First-principles data

## monoclinic Hf2TiCrN4 in P2/m, No. 10
GGA-PBE results
a: 5.255 Å
b lattice parameter: 3.140 Å
lattice parameter c: 5.398 Å
ρ: 10.19 g/cc
mean nearest-neighbor separation: 2.171 Å
angle β between the conventional lattice vectors a and c: 110.2 deg

## C15 ZrW2, (001)-plane biaxial strain: +0.75%
PET-MAD-S 1.6 (machine-learned potential) results
volume: 18.8 Å³ per atom
measured: unstrained ZrW2 (Fd-3m): volume = 18.36 Å³/atom (diffraction)

## manganite (HMnO2), at 8 GPa
WC results
largest local spin magnetic moment μ_spin: 3.362 μB

## trigonal lanthanum yttrium oxide in P3m1, No. 156
PBEsol0 results
computed minimum direct energy gap: 6.656 eV

## monoclinic TaSi3CGe3 in Cm, No. 8
GGA-PBEsol results
volume: 18.6 Å³ per atom

## trigonal Pb3HfZr2Se9 in P3m1, No. 156, at 4 GPa
r²SCAN results
a: 7.261 Å
lattice parameter c: 9.169 Å
ρ: 6.716 g/cc
mean nearest-neighbor separation: 2.617 Å
minimum distance from Se to its nearest neighbors: 2.536 Å
longest Se–neighbour distance in the first coordination sphere: 2.893 Å

## tetragonal WTaO4 in I-4m2, No. 119, 12 GPa, relaxed from the F222 structure
GGA-PBE results
remark: doubtful: it includes the strain energy of another functional's geometry
enthalpy relative to the I-4m2 phase: 0.020 meV atom⁻¹

## tetragonal Y2CuS4 in I4/mmm, No. 139
GGA-PBEsol results
remark: doubtful
N(E) within ~0.2 eV of EF: 0.174 states/eV per atom